VMnFeSi [F-43m]
functional: HSE
calculated least direct gap: 1.11 eV

PtGeO4 [I4_1md]
functional: HSE
calculated least direct gap: 2.83 eV

InCdMg5NaO8 [P1]
functional: HSE
calculated least direct gap: 4.44 eV

ThMgSbN [P4/nmm]
functional: HSE
calculated least direct gap: 1.43 eV

Cr3Mg16S19 [R-3m]
functional: HSE
calculated least direct gap: 1.28 eV

GaGe8As [Imm2]
functional: HSE
calculated least direct gap: 0.74 eV

TiBeLa3S7 [P6_3]
functional: HSE
calculated least direct gap: 1.63 eV
calculated band gap with spin-orbit coupling: 1.62 eV

Bi2Ti2O7 (bismuth pyrotitanate) [Fd-3m]
functional: HSE
calculated least direct gap: 3.92 eV
calculated band gap with spin-orbit coupling: 3.39 eV
density: 7.63 g/cm³
energy above competing phases: 60 meV/atom
experiment: band gap 2.8 eV (pyrochlore, approximate)

Rh3GaCo2S8 [R-3m]
functional: HSE
calculated least direct gap: 1.62 eV

SnMgSbAs [I2_12_12_1]
functional: HSE
calculated least direct gap: 0.91 eV

Cd2Mg2SeS3 [R3m]
functional: HSE
calculated least direct gap: 2.21 eV

GaAl3O6 [R3]
functional: HSE
calculated least direct gap: 6.90 eV
calculated band gap with spin-orbit coupling: 6.81 eV
experiment: GaAl3O6 (alloy, R-3c): band gap 7.88 eV (film, XPS energy-loss onset)